Simulation summary

| crystal | symmetry | system | method | remark | result | measured |
|---|---|---|---|---|---|---|
| rhombohedral GeNH6F | No. 160 | - | HSE06+D3 | - | calculated electronic band gap 6.48 eV | - |
| tetragonal Sr-Au-Zn compound SrAu2Zn2 | No. 129 | - | MACE-MPA-0 (machine-learned potential) | without LO-TO splitting | highest-frequency Γ mode without LO–TO splitting 165 1/cm | - |
| orthorhombic barium lanthanum sulfide (Ba2La2S5) | No. 46 | - | B3LYP | - | calculated electronic band gap 3.54 eV | - |
| orthorhombic Ba-Sn compound BaSn6 | No. 63 | - | DFT-LDA | doubtful: it includes the strain energy of another functional's geometry | E_f -0.25 eV atom⁻¹ | - |
| tetragonal Sb2InSn | No. 123 | under biaxial strain of -3% in the (001) plane | r²SCAN-L | - | cell volume per atom 27.3 Å3/atom | - |
| CaSnO3 | R-3 | +2.25% shear strain between [1-100] and [11-20] | SevenNet-0 (machine-learned potential) | - | E_strained − E_unstrained 1.179 meV atom⁻¹; shear stress σ_s 1.211 GPa | - |
| 4H-Ag | - | - | r2SCAN meta-GGA | - | cell volume per atom 17.3 Å3/atom | volume = 18.04 Å³/atom (diffraction) |
| monoclinic hafnium nickel silicide (Hf2NiSi2) | No. 12 | biaxially strained by +2.4% in the (001) plane, cell otherwise fixed | AM05 | - | near-Fermi-level density of states (DOS, window half-width ≈ 0.2 eV) 0.535 states/eV per atom | - |
| cubic vanadium gallium fluoride (VGaF3) | No. 221 | under biaxial strain of -1% in the (001) plane | r²SCAN+rVV10 | - | cell volume per atom 13.5 Å3/atom | - |
| triclinic Pd-Ni-Pt compound Pd8Ni3Pt | No. 1 | -0.8% [100] uniaxial strain | DFT (PBEsol) | - | magnetization M 0.46 μ_B/atom | - |
| BaSrHfS4 | Cmmm | +0.5% biaxial strain in the (001) plane | r2SCAN meta-GGA | - | calculated E_g^dir 1.082 eV | - |
| Ru2CoSi | F-43m | on the lattice of Fe2CoSi | SCAN | - | magnetization M 0.64 μ_B/atom | - |